Computed values

Calculations on Ti3C2 (R-3m, #166) (under an applied pressure of 5 GPa) with r2SCAN yield a V/N of 11.8 Å³/atom.

With HSE12s, we obtain for Pd3Ni3GeSi5 (P4mm, #99) ([110] axis strained uniaxially by -3.6%) a V/N of 12.7 Å³/atom.

With rVV10, we obtain for TiSnTaS6 (P3m1, #156) a V/N of 21.1 Å³/atom.

Calculations on W3Si2 (P4/mbm) (+1% biaxial strain in the (001) plane) with PBEsol yield a V/N of 14.3 Å³/atom.

Calculations on Ni2CoGaO6 (R3, #146) ((0001)-plane biaxial strain: +1%) with PBEsol yield a V/N of 9.0 Å³/atom.

With PBEsol, we obtain for Ti3Pd3Si2Ge (P-6, #174) a V/N of 14.7 Å³/atom.

Calculations on Al3P2As (C2/m) (C2/m order) with r2SCAN yield a V/N of 16.7 Å³/atom.

With PBEsol, we obtain for silver indium telluride (AgInTe2) (I-42d, #122) (under an applied pressure of 3 GPa) a V/N of 31.1 Å³/atom. In the lab, AgInTe2 (I-42d) at ambient pressure shows a volume of 33.02 Å³/atom (diffraction).

With LDA, we obtain for chalcopyrite zinc germanium arsenide (under an applied pressure of 0.5 GPa) a V/N of 21.6 Å³/atom. As measured, ZnGeAs2 (I-42d) at ambient pressure has a volume of 22.40 Å³/atom (diffraction).

Calculations on La3Pd2Ge4 (C2/m, #12) ([010] axis strained uniaxially by +1%) with r2SCAN yield a V/N of 23.3 Å³/atom.

Calculations on Ti8Ru3Ag (P4/mmm, #123) with HSE06 yield a V/N of 15.6 Å³/atom.

With HSE06, we obtain for TiAl2 (P6_422, #181) a V/N of 16.7 Å³/atom. Experimentally, TiAl2 (Cmmm) has a volume of 16.09 Å³/atom (diffraction).

Calculations on Co3Pt2Ni3 (R-3m, #166) with r2SCAN yield a V/N of 12.3 Å³/atom.

Calculations on Na2BaBe2F8 (R-3m, #166) with r2SCAN yield a V/N of 12.1 Å³/atom.

With r2SCAN, we obtain for Sn2GePb (I-42d, #122) ([001] axis strained uniaxially by +0.75%) a V/N of 33.4 Å³/atom.

With r2SCAN, we obtain for Sn6Ge5Si (P3m1, #156) ((0001)-plane biaxial strain: -1.6%) a V/N of 27.9 Å³/atom.

With PBEsol, we obtain for Zr2Ti2Fe2As3 (Amm2, #38) a V/N of 15.0 Å³/atom.

Calculations on AgSn2Se3 (Immm) (-1% biaxial strain in the (001) plane) with r2SCAN yield a V/N of 24.2 Å³/atom.

With PBEsol, we obtain for L10 FePt (P4/mmm) a V/N of 13.4 Å³/atom. Experimentally, it has a volume of 13.70 Å³/atom (diffraction).

Calculations on ZnAsP (P3m1, #156) with HSE06 yield a V/N of 17.5 Å³/atom.

Calculations on Ni4Zn3 (I4/mmm) with PET-OMat-S (machine-learned potential) yield a V/N of 12.0 Å³/atom.

Calculations on C6H5FN2 (P-1, #2) with HSE06+D3(BJ) yield a V/N of 10.6 Å³/atom.

With LDA, we obtain for HfTa2Pt2S10 (C2/m, #12) (under an applied pressure of 4.5 GPa) a V/N of 17.3 Å³/atom.

With LDA, we obtain for CsInCdCl6 (P312) a V/N of 30.2 Å³/atom.